We ran LAK on r2SCAN geometries on a Ga atom (bonded to 5 O; 3.51 Å from the defect) at an O vacancy (charge 0; the missing O was bonded to 1 In, 1 Ga and 1 Zn; nearest metals Zn at 1.7 Å, Ga at 1.7 Å, In at 2.5 Å, Ga at 2.6 Å and In at 2.9 Å) in non-crystalline InGaZnO4 (remark: such values missed their lab check; a learned potential made the glass; includes a lasting rearrangement of the glass) and found that its ⁷¹Ga QCC (C_Q) is -15.2 MHz.

We ran transition-state theory on optB88-vdW//r2SCAN+rVV10 on aniline adsorbed on model native oxide of W: a-WO3, 4.1 OH nm⁻² (10 Pa gas pressure, 1.46 nm² cell) (remark: not checked against measurements; one patch of a glass that a learned potential made) and found that its log10 of the equilibrium fractional coverage by the intact molecule at 250 °C, ignoring reactions is -2.9.

When gaseous MoH5 (name: molybdenum pentahydride) is calculated with ωB97M-V//ωB97X-D3(BJ), the proportion of Mo 4d character in the extra electron's orbital in the optimised anion structure is 74 %, the proportion of H 1s character in the extra electron's orbital in the optimised anion structure is 19 % and the rms radius of the added electron's orbital at the anion equilibrium geometry is 1.5 Å.

When an extra H2O (molecular or dissociated to form two hydroxyls) in amorphous In2O3 (at a site beside a void where it rests at charge 0 as two hydroxyls, with O bonded to In at 2.20 Å, In at 2.23 Å, and O bonded to In at 2.20 Å, In at 2.35 Å, In at 2.42 Å, Fermi level at the conduction band minimum, against water vapour) is calculated with HSE06 (relaxed in HSE06) (remark: a learned potential made the glass; not checked against measurements, and a related check on crystals missed; without dispersion; one site in one model), the formation energy of the defect in the 0 charge state is -1.26 eV.

When a Si dangling bond (backed by three Si, a model of the Pb1 centre) with added O near the interface of Si4O5N2 on (001) silicon (1.1 Å from interface 2 on the Si side) is calculated with TASK (remark: one site in one model; one charge is only metastable; a lower structure may be missing; the passivant also bonds to other atoms; a nearby site is lower; a lower state of another sort isn't counted; includes a wider rearrangement of the stack; the same calculation in HSE06 missed its lab check), the thermodynamic transition level ε(+1/0) relative to the Si valence band maximum is -0.09 eV, the thermodynamic transition level ε(+1/-1) relative to the Si valence band maximum is -0.23 eV and the thermodynamic transition level ε(0/-1) relative to the Si valence band maximum is -0.38 eV.

When Os on Hf's site in monoclinic HfO2 (space group P21/c) (net spin 1 μB at charge -1 and 0 μB at charge -2) is calculated with DD-r2SCAN (remark: such values missed their lab check), the classical (Franck-Condon) emission energy for radiative electron capture at charge -1 is 0.42 eV and the vertical optical transition energy for electron ionization at q = -2 is 2.62 eV.

When Cl_C in 4H-SiC (4H polytype, charge +2, spin 1/2, on the hexagonal site of C, about Cs symmetry, nucleus: Cl with 4 Si at 2.26 to 2.50 Å, part of the defect, 2.5 Å from the atom with the most spin) is calculated with PBEsol on HSE06 geometries (remark: the isotropic part lacks core polarization; in a test radical the isotropic part was over 25% off the all-electron value), the a_iso(³⁵Cl) is 79.3 MHz and the anisotropic ³⁵Cl hyperfine parameter b (A∥ = a + 2b) is 1.75 MHz.

We ran HSE06 on r2SCAN geometries on a Zn atom (neighbours O at 1.89, 1.92 and 1.96 Å; nearest metal Zn at 2.75 Å; 1.67 Å from the defect) at an O vacancy (charge +1; the missing O was bonded to 1 In and 3 Zn; nearest metals Zn at 1.3 Å, Zn at 1.7 Å, Zn at 2.3 Å, In at 2.6 Å and Zn at 3.3 Å) in amorphous In-Zn oxide (In:Zn = 1:5) (remark: not checked against measurements; a learned potential made the glass; it may ionize in a larger cell; the isotropic part lacks core polarization; this form is never the stable one in HSE06) and found that its A_iso(⁶⁷Zn) is 208 MHz, its principal ⁶⁷Zn HFCC (smallest in magnitude) is 197 MHz, its intermediate-magnitude ⁶⁷Zn A-tensor principal component is 198 MHz and its largest-magnitude principal value of the ⁶⁷Zn hyperfine tensor is 229 MHz.

When Pt3NaB (space group #191) is calculated with r²SCAN, the cell parameter a is 5.559 Å and the lattice constant c is 5.523 Å. In experiments on it, a = 5.547, c = 5.504 Å (diffraction).

When the aqueous cleavage of the B-N bond of B(OH)2-NHBH2 (a cluster model of boron nitride) by acid hydrolysis with H3O⁺ (with 3 extra explicit water molecules and 1 M etchant, via an associative route) is calculated with r2SCAN-D4/SMD//B3LYP-D4 (remark: this method missed its lab check; probably too high, as the hydronium must stay beside the bond), the largest free energy barrier at 25 °C measured from the reactants or any preceding minimum is 94.5 kJ mol⁻¹ and the decadic logarithm of the Eyring–Polanyi rate per bond in s⁻¹ at 25 °C with etchant at 1 mol dm⁻³ is -3.8.

When gas-phase ligand exchange between WOF4 and AlH3 to form WH(O)F3 and AlH2F is calculated with ωB97M-V//ωB97X-D3(BJ) (remark: not checked against measurements), the enthalpy change of the reaction at 298 K is -56.8 kJ mol⁻¹, the Gibbs free energy change for the reaction at 100 °C and 1 bar is -67.8 kJ mol⁻¹, the Gibbs free energy change for the reaction at 200 °C and 1 bar is -70.7 kJ mol⁻¹, the Gibbs free energy change for the reaction at 300 °C and 1 bar is -73.5 kJ mol⁻¹ and the Gibbs free energy change for the reaction at 400 °C and 1 bar is -76.4 kJ mol⁻¹.

We ran HSE06 + transition-state theory with r2SCAN prefactors on interstitial H in amorphous In-Ga-Zn-O with an In:Ga:Zn atomic ratio of 2:3:1 (sample mean) (remark: a learned potential made the glass; the activation energy is too high, to judge by measurements) and found that its defect diffusivity at 100 °C in charge state +1, as log10(D in cm²/s) is -19.4, its defect diffusivity at 200 °C in charge state +1, as log10(D in cm²/s) is -15.7, its defect diffusivity at 300 °C in charge state +1, as log10(D in cm²/s) is -13.2 and its defect diffusivity at 400 °C in charge state +1, as log10(D in cm²/s) is -11.5.